Sc<sub>2</sub>GeTe<sub>4</sub> (space group C2/m, #12) by vdW-DF3-opt2 => computed E<sub>g</sub> 0.25 eV
Ba<sub>2</sub>O (space group P4/nmm, #129) by r2SCAN, for the best-conducting or the mean polarisation => lowest plasmon energy (best-conducting or mean polarization) 2.94 eV
Nd<sub>2</sub>Zn<sub>15</sub>Ge<sub>2</sub> (space group R-3m, #166) by DFT (r2SCAN) => G 49 GPa, modulus of elasticity 123 GPa
BiScO<sub>4</sub> (space group I4<sub>1</sub>md, #109) by r2SCANh => mean atomic volume 12.8 Å³/atom
Sr<sub>2</sub>Ge<sub>3</sub>O<sub>8</sub> (space group C2/m, #12) by hybrid DFT (HSE06) => ΔH<sub>f</sub> -2.17 eV atom⁻¹
Ca<sub>5</sub>Bi<sub>6</sub>O<sub>8</sub>Cl<sub>12</sub> (space group Immm, #71) by DFT (r2SCAN) => κ<sub>lat</sub> along the a axis at 300 K from the phonon Boltzmann equation in r2SCAN 1.92 W m-1 K-1, κ<sub>L</sub> along b at 300 K (r2SCAN, phonon BTE) 1.30 W m-1 K-1, κ<sub>L</sub> along c at 300 K (r2SCAN-BTE) 0.52 W m-1 K-1, phonon mean free path at which the normalized cumulative κ<sub>L</sub> reaches 0.5 (BTE with r2SCAN, T = 300 K) 5.8 nm, direction-averaged phonon thermal conductivity of the isotopically pure crystal at 300 K from the Boltzmann transport equation with r2SCAN 1.26 W m-1 K-1, proportion of heat-carrying phonon scattering due to four-phonon interactions in an r2SCAN BTE calculation at 300 K 19.4 %
NiTe<sub>2</sub>O<sub>5</sub> (space group Pnma, #62) by r2SCANh => mean atomic volume 14.3 Å³/atom; vs measured: volume 14.20 Å³/atom (diffraction)
HfAg<sub>3</sub> (space group P4/nmm, #129) by DFT (r2SCAN) => magnetic moment 0.00 μB per atom
Ho<sub>5</sub>TeS<sub>4</sub> (space group R-3m, #166) by r2SCAN+rVV10 => mean atomic volume 21.7 Å³/atom
HfTa<sub>3</sub>C<sub>4</sub> (space group Pm-3m, #221) by DFT (r2SCAN) => square root of the Fermi-surface average of v_F² 9.28 10⁵ m/s, a-axis plasma energy ħω_p 7.35 eV, b-axis plasma frequency 7.35 eV, Drude plasma frequency for E ∥ c 7.35 eV
K2Pd3S4 (space group Fddd), (001) surface by r2SCAN+rVV10 => E<sub>surf</sub> 0.22 J m-2
LaZrPt (space group P4/nmm, #129) by r2SCAN+D4 => bulk modulus B 93 GPa